When TaSi5C6 in P-4m2 is calculated with GFN1-xTB (tight binding), the mean density of states in a window of roughly ±0.4 eV centred on EF is 0.208 states/eV per atom, the VRH shear modulus G is 101.9 GPa, the polycrystalline Young's modulus (Hill) is 258.7 GPa, the c11 is 346.7 GPa, the c12 is 71.99 GPa and the c13 is 133.6 GPa.

We ran r²SCAN on Ag2VPO6 in C2/m (biaxially strained by +2% in the (100) plane, cell otherwise fixed) (remark: doubtful) and found that its conduction-band effective mass is 4.45 m_e.

We ran r²SCAN on BaSrMnO4 in I4mm and found that its magnetization M is 0.00 μB per atom.

When NbW2Pt2Al4 in C222 is calculated with PET-OMAD-S (machine-learned potential), the atomic volume is 15.3 Å³/atom.

When LaZr in Pm-3m (fixed LaIn cell) is calculated with r²SCAN+SOC, the mean density of states in a window of roughly ±0.2 eV centred on EF is 1.603 states/eV per atom and the mean Fermi speed is 2.589 10⁵ m/s.

When Ti2AlSi2 in Immm is calculated with r²SCAN, the θD^el is 640.3 K.

When Mn2FePtNi2 in P4mm is calculated with PBEsol, the atomic volume is 12.3 Å³/atom.

We ran PET-MAD-S 1.6 (machine-learned potential) on LiAuSe in Cmcm (remark: without LO-TO splitting) and found that its highest optical phonon frequency at Γ is 381 cm-1.

We ran PET-OMAD-S (machine-learned potential) on In2Ga5PSb6 in R3m (remark: without LO-TO splitting) and found that its highest optical phonon frequency at Γ is 332 cm-1.

When SbAlI6 in C2/m is calculated with PET-OMat-S+D3(BJ) (machine-learned potential), the atomic volume is 41.4 Å³/atom. In the lab, it shows a volume of 43.04 Å³/atom (diffraction).

We ran rVV10 on Sn3ZrSSe7 in Cm and found that its B0 is 31 GPa.

When Ga7N2As3Sb2 in R3m is calculated with r²SCAN, the atomic volume is 21.0 Å³/atom.

We ran r²SCAN on Mo4Ir2PtAg in Pmm2 (+0.75% (001) biaxial strain) and found that its mean density of states in a window of roughly ±0.2 eV centred on EF is 0.552 states/eV per atom, its elastic strain energy is 2.894 meV/atom and its mean biaxial stress (tension positive) is 4.221 GPa.

We ran PBEsol on Au8Zn2Al in C2/m (-3% biaxial strain in the (100) plane) and found that its atomic volume is 16.1 Å³/atom.

We ran r²SCAN on MgZn2SeTe2 in P3m1 and found that its atomic volume is 28.0 Å³/atom.

We ran r²SCAN+D3(BJ) on Xe in P63/mmc (at 1.5 GPa) and found that its atomic volume is 48.8 Å³/atom.

When PbZrO3 in R-3c (fixed CaZrO3 cell) is calculated with HSE06, the computed minimum direct band gap is 3.804 eV.

When Nb3VSe8 in P-6m2 is calculated with HSE06+D3(BJ), the magnetization M is 0.32 μB per atom.

We ran vdW-DF-cx on SrY3Mg4 in P4/mmm and found that its mean density of states in a window of roughly ±0.2 eV centred on EF is 1.215 states/eV per atom, its VRH shear modulus G is 19.74 GPa, its polycrystalline Young's modulus (Hill) is 50.30 GPa, its c11 is 79.50 GPa, its c12 is 1.78 GPa and its c13 is 31.15 GPa.

When MgAl2Se2Te2 in C2 is calculated with SCAN, the conduction-band effective mass is 0.31 m_e.

We ran r²SCAN on RbLiH2Br2Cl2 in C2 (ε_[010] = +1.2%, uniaxial) and found that its atomic volume is 25.6 Å³/atom.

When In7AlP8 in Amm2 is calculated with r²SCAN, the computed minimum direct band gap is 1.313 eV.

We ran r²SCAN+SOC on Rb2TiWN4 in I-4 and found that its conduction-band effective mass is 0.58 m_e.

When HfVSi4C6 in Cm is calculated with PBEsol, the magnetization M is 0.07 μB per atom.

When MnPt in P4/mmm is calculated with r²SCAN, the density ρ is 14.02 g/cc, the average nearest-neighbor distance is 2.719 Å, the unit cell dimension a is 2.845 Å, the lattice parameter c is 3.659 Å and the mean Pt-site bond distance (CN = 12) is 2.761 Å. Experimentally, it has a = 2.83 Å (β', CuAu I type (L1_0), primitive tetragonal cell).

We ran HSE06 on Cd2Hg2ZnSe3S2 in Cm and found that its unit cell dimension a is 14.02 Å, its b-axis length is 4.195 Å, its lattice parameter c is 10.36 Å, its density ρ is 6.221 g/cc, its average nearest-neighbor distance is 2.524 Å and its conventional unit cell angle β is 119.5 degrees.

When VPd6Au2 in C2/m is calculated with HSE06, the magnetization M is 0.22 μB per atom.

When FeRh4Si2 in R-3m is calculated with PET-OMat-S (machine-learned potential), the ΔEf is -0.59 eV/atom.

When Fe2Pd2Ni3 in C2/m (+0.8% (001) biaxial strain) is calculated with EAM (force field), the atomic volume is 12.5 Å³/atom.

When CaTiAs2O8 in C2/m is calculated with HSE06, the ΔEf is -2.17 eV/atom.

When TiScBr6 in R-3 is calculated with SevenNet-l3i5 (machine-learned potential), the B0 is 19 GPa.

When ZnTi2Te4 in C2/m is calculated with r²SCAN+rVV10, the atomic volume is 24.5 Å³/atom.